Calculated properties

1. Rh2Co3Cu3Al8 [Pmm2]: PET-OMat-S (machine-learned potential) minimum optical phonon frequency ω_min at the Γ point (imaginary modes negative) 90.93 cm^-1
2. fcc Al: DFT-PBE mean density of states in a window of roughly ±0.2 eV centred on EF 0.412 states/eV per atom, mean Fermi speed 14.34 10⁵ m/s, Voigt–Reuss–Hill shear modulus 27.85 GPa, E_Hill 74.71 GPa, elastic stiffness coefficient c11 110.6 GPa, elastic stiffness coefficient c12 62.54 GPa; vs measured: shear modulus = 25 GPa (approximate), Young's modulus = 70.3 GPa (293 K), C11 = 106.75 GPa (single crystal, 298 K), C12 = 60.4 GPa (at room temperature, on a single crystal)
3. AuNi2PtSi2 [#156], -1% biaxial strain in the (0001) plane: DFT (LDA) mean density of states in a window of roughly ±0.2 eV centred on EF 0.383 states/eV per atom, strain energy 1.996 meV/atom, average in-plane normal stress (+ tensile, − compressive) -2.251 GPa
4. CsCl-type TiZn: DFT-PBEsol volumetric mass density 6.314 g/cm³, average distance from each atom to its closest neighbor 2.684 Å, lattice parameter a 3.100 Å, average distance from the Ti site to its 8 nearest neighbors 2.684 Å; vs measured: a = 3.146 Å (B2 (CsCl type))
5. WS2, sheet, +4.5% uniaxial strain along a shortest lattice vector: WC electron affinity χ 4.16 eV
6. Mg4PbSeTe4 [#160]: DFT (r2SCAN) calculated direct gap Eg,dir 1.857 eV
7. AlB3N2Sb2 [#156]: SevenNet-0 (machine-learned potential) mean atomic volume 12.9 A^3/atom
8. Al2AsP [#160]: WC hole effective mass (harmonic mean over directions) 0.274 m0
9. CoFe2O6V [#2]: PBE+U mean atomic volume 10.2 A^3/atom
10. half-Heusler AuScSn, +3% uniaxial strain along [001], other dimensions held: DFT-PBE (remark: without LO-TO splitting) highest optical phonon frequency at Γ 186 cm^-1
11. S3SbSc, sheet: rSCAN (remark: doubtful) electron affinity χ 5.24 eV
12. Cd3Nb2P4 [#215], on the lattice of Nb2Cd3As4: MS2 mean density of states in a window of roughly ±0.2 eV centred on EF 0.678 states/eV per atom
13. MoSe3TeTi [#11], -0.5% uniaxial strain along [100]: DFT (LDA) mean atomic volume 21.0 A^3/atom
14. CoRh [#187], -1.2% biaxial strain in the (10-10) plane: SevenNet-l3i5 (machine-learned potential) (remark: without LO-TO splitting) highest optical phonon frequency at Γ 327 cm^-1
15. rock-salt ScN [Fm-3m]: LDA+SOC mean density of states in a window of roughly ±0.2 eV centred on EF 0.032 states/eV per atom
16. MgZnO2 [R-3m], -2.25% uniaxial strain along [0001]: HSE06@PBE calculated energy gap 4.59 eV; vs measured: Mg0.5Zn0.5O (alloy): band gap = 4.5 eV (film, metastable solid solution)